| compound | space group | case | theory | remark | average volume per atom [Å³ per atom] | experiment |
|---|---|---|---|---|---|---|
| CaAgPO4 | I-4 | - | vdW-DF-cx | - | 16 | - |
| Cd4HgS5 | R3m | at 8 GPa | Stillinger-Weber (force field) | - | 22 | - |
| Sr2SiO4 | I4/mmm | - | DFT-PBEsol | - | 12 | - |
| Ti5W3 | Cmmm | - | DFT-PBEsol | - | 16 | - |
| Pt2AgGa | P4/mmm | - | WC | - | 15 | - |
| Sr2Pt2InSi | P4mm | - | rev-vdW-DF2 | - | 25 | - |
| α-PbO2-type GeO2 | - | - | LAK | - | 9 | GeO2 (P42/mnm): volume 9.26 Å³/atom (diffraction) |
| Cu5Sn | P2/m | - | DFT-PBEsol | doubtful: it relaxed to a cell whose proportions differ from the given one's by over 8% | 13 | - |
| Ti2Rh | I4/mmm | -1.2% biaxial strain in the (001) plane | HISS | - | 15 | - |
| Li4HgN2 | R-3m | - | DFT-r2SCAN | - | 11 | - |
| Sr3CaTe4 | Cmmm | - | PBEsol+D3(BJ) | - | 33 | - |
| ZrCo3Al2 | P4/mmm | - | DFT-PBEsol | - | 13 | - |
| In3Al2N5 | I-4m2 | - | PBEsol+D3(BJ) | - | 13 | - |
| YScS3 | C2/m | - | r2SCAN+rVV10 | - | 23 | - |
| SnGe | F-43m | +4.5% biaxial strain in the (001) plane | DFT (LDA) | - | 29 | - |
| In4AsN2P | Cm | - | PET-MAD-S 1.6 (machine-learned potential) | - | 21 | - |